Simulation summary

Br6 Ge1 Mn2 [C2/m]; HISS; theoretical band-gap energy: 3.97 eV
GeTi4S7Se3 [P3m1]; r2SCAN+rVV10; density of states N(E) averaged over approximately EF ± 0.4 eV: 0.211 states/eV per atom
post-aragonite BaCO3; HSE06; mean atomic volume: 13.5 A^3/atom; vs lab value: BaCO3 (Pnma): volume 15.23 Å³/atom (diffraction)
Au4 Fe1 Mn1 Pd3 [P-1], P-1 site ordering, fraction of unlike pairs = 67%; PBEsol; net magnetic moment μ: 0.85 Bohr magnetons per atom
Mg1 Pb1 Se2 [P4/mmm]; WC; K0: 58 GPa
Al2 Ru1 [I4/mmm], -1% strain applied along the [110] axis; WC; mean atomic volume: 13.8 A^3/atom
Ge3Bi2Te6 [R-3m]; optB88-vdW (remark: doubtful: it includes the strain energy of another functional's geometry); ΔHf: -0.15 eV per atom; vs lab value: formation enthalpy -266.9 kJ/mol (powder, 298 K, EMF of concentration cells)
Ga1 Sb1 [I-4m2]; rev-vdW-DF2; mean atomic volume: 24.8 A^3/atom
Y2Hf2Co3 [R-3m]; SevenNet-0 (machine-learned potential) (remark: doubtful: it relaxed to a cell whose proportions differ from the given one's by over 8%); K0: 85 GPa
Sc6TaO12 [R-3]; TM; density of states N(E) averaged over approximately EF ± 0.4 eV: 0.585 states/eV per atom
Hf4 Ru3 Zn1 [P4/mmm]; SevenNet-l3i5 (machine-learned potential); ΔHf: -0.65 eV per atom
Ag1 C2 Rb1 [P4_2/mmc], constrained to the CsAgC2 lattice; PBEsol; median energy of optical excitations: 5.475 eV